Simulation summary

Si2Te2I (space group P-1), sheet, 2 layers by rVV10 => electron affinity 3.81 eV
W3Cr (space group Fm-3m) by PBEsol => volume 14.7 A^3/atom
K2Ca2PAs (space group P4mm), Si substituting for As, 1 in 4 by PBEsol => ΔE_sub 2.84 eV
IrRh2Ni2Al5 (space group R3m), (11-20) surface, 8.3 Å film by PBEsol => work function 4.97 eV
AlCdCuTe₃(010) surface (space group No. 8), 4.3 Å slab by PET-OMat-S (machine-learned potential) => specific surface energy 0.23 J m-2
Sn₃In₄Au₄Sb (space group No. 1), neutral Sb_In center (next to 4 Au, 3 In and 3 Sn), 36-atom cell, μi = μi(pure element) by HSE06 (remark: doubtful: it includes the strain energy of another functional's geometry) => energy of formation 0.62 eV
Mo₂SSeTe₂ (space group No. 8) by rVV10 (remark: without LO-TO splitting) => ω_max(Γ) 366 1/cm
In2AlBSb4 (space group Cm), (010) surface, 6.4 Å film by HSE06 (remark: doubtful) => calculated lowest direct band-gap energy E_dir 0.399 eV
Co₈Rh(100) surface (space group No. 139), 3.7 Å slab by SevenNet-0 (machine-learned potential) => specific surface energy 2.69 J m-2
Pt4ZnAl3 (space group I4/mmm), (100) surface, 4.0 Å film by r2SCAN => work function 4.81 eV
In₄Pd₅Zr(101) surface (space group No. 123), 6.5 Å slab by HSE06 => calculated bandgap energy 0.00 eV
V₂Se₃ (space group No. 11), P_Se center (3-fold site), substituted fraction x = 1/18 by r2SCAN+SOC (remark: doubtful: it includes the strain energy of another functional's geometry) => ΔE_sub 0.90 eV
Sr4PdZn3 (space group Pmm2), neutral Sr vacancy (next to 4 Pd, 6 Sr and 3 Zn), 32-atom cell, from the pure elements by TM (remark: doubtful: it includes the strain energy of another functional's geometry) => energy of formation 2.18 eV
Hf5Pt3 (space group P63/mcm), neutral Hf-on-Pt antisite, 32-atom cell, Pt-rich by r2SCAN+rVV10 (remark: doubtful: it includes the strain energy of another functional's geometry) => energy of formation 5.21 eV
CuSr (space group No. 194), Pd_Cu center (site 2 of 2), substituted fraction x = 1/16 by HISS => density of states N(E) averaged over approximately EF ± 0.4 eV 0.465 states/eV per atom
Ga₃Pd₄La₂Si (space group No. 21) by BEEF-vdW => density of states N(E) averaged over approximately EF ± 0.4 eV 0.610 states/eV per atom
InAl3N2As2 (space group P3m1), (11-20) surface, 5.5 Å film by PBEsol => mean nearest-neighbor separation 2.096 Å, extent of the slab's atomic coordinates along the surface normal 4.585 Å, minimum distance between any two atoms 1.803 Å
In₂Cd₂O₅(112̄0) surface (space group No. 160), 7.1 Å slab by r2SCAN => specific surface energy 0.93 J m-2
CrW₃B₄(010) surface (space group No. 44), 7.7 Å slab by LDA => total magnetic moment per atom 0.10 μB per atom
V₂Zn₃O₈ (space group No. 64), Ir_Zn center (site 2 of 2), substituted fraction x = 1/6 by DD-r2SCANH => calculated max. energy gap near EF 1.516 eV, calculated E_LUMO − E_HOMO 0.000 eV, net spin magnetisation per cell 1 Bohr magnetons, highest spin moment of any atom 0.442 Bohr magnetons; vs lab value: undoped V2Zn3O8 (Cmce): band gap 2.96 eV (powder, UV-vis absorption edge with integrating sphere)
anticotunnite Li₂O(010) surface, 6.2 Å slab by rigid-ion Morse (force field) => specific surface energy 0.92 J m-2
CoRuMgGe(110) surface (space group No. 216), 10.4 Å slab by r2SCAN+rVV10 => specific surface energy 1.98 J m-2
As₂Se₃ (space group No. 12), Na_As center (6-fold site), substituted fraction x = 1/12 by MS2 (remark: doubtful: it includes the strain energy of another functional's geometry) => ΔE_sub -0.46 eV
NiSn₂F₆ (space group No. 147) by HSE06 => total magnetic moment per atom 0.22 μB per atom
Co₈Ta(101) surface (space group No. 139), 9.6 Å slab by LDA => total magnetic moment per atom 1.13 μB per atom
Al₉Ag₂Ti (space group No. 123) by PBEsol => C33 171.2 GPa, C44 33.81 GPa, ν_VRH 0.300
InRh₂Y₂(010) surface (space group No. 71), 8.7 Å slab by WC => work function 3.40 eV
Cd₂BaLi₂Ge₂(101̄1) surface (space group No. 166), 7.8 Å slab by HSE06 => calculated lowest direct band-gap energy E_dir 0.599 eV
Ag3Sn4 (space group C2/m) by PBEsol (remark: without LO-TO splitting) => ω_max(Γ) 157 1/cm
Pb₃BaS₄ (space group No. 123) by vdW-DF2 => calculated bandgap energy 1.03 eV
HfTaFe4 (space group F-43m) by MS-B86bl => density of states N(E) averaged over approximately EF ± 0.4 eV 0.769 states/eV per atom, DOS spin polarization near EF -23.68 %, highest spin moment of any atom 1.979 Bohr magnetons
ScTi3Co16Au4 (space group P-43m) by SevenNet-0 (machine-learned potential) => bulk modulus 164 GPa